1. NiSbTe (#31): PET-OMat-S (machine-learned potential) bulk modulus 79 GPa
2. CdSrICl3 (R3m): DFT (PBEsol) bulk modulus 10 GPa
3. ZnAgCu$_{2}$ (#99): DFT (PBEsol) bulk modulus 134 GPa
4. Zn$_{3}$BeS$_{4}$ (#121): PET-OMAD-S (machine-learned potential) bulk modulus 80 GPa
5. CuAgNiCo (#25): EAM (force field) bulk modulus 127 GPa
6. GaB$_{3}$N$_{4}$ (#215): DFT (PBEsol) bulk modulus 316 GPa
7. Au$_{2}$NiIr$_{2}$ (#166): PET-OMat-S (machine-learned potential) bulk modulus 207 GPa
8. NiAs-type MgSe (P63/mmc): PET-OMAD-S (machine-learned potential) bulk modulus 62 GPa; vs observed: MgSe (Fm-3m): bulk modulus = 62.8 GPa (powder, energy-dispersive X-ray diffraction under pressure)
9. MgKTeI (#156): PET-OMAD-S (machine-learned potential) bulk modulus 21 GPa
10. PtNi3Al4 (Cmmm): hybrid DFT (HSE06) bulk modulus 177 GPa
11. Y3CuSi2Al3 (P-62m): PET-OMAD-S (machine-learned potential) bulk modulus 87 GPa
12. CoAsTe (#31): DFT (PBEsol) bulk modulus 125 GPa
13. KTiF2Cl2 (P4/mmm): PET-OMat-S (machine-learned potential) bulk modulus 45 GPa
14. PbCdSe$_{2}$ (#123): vdW-DF2 bulk modulus 46 GPa
15. Hf$_{4}$CN$_{3}$ (#47): PET-OMat-S (machine-learned potential) bulk modulus 251 GPa
16. HgBiOS (C2): DFT (PBEsol) bulk modulus 38 GPa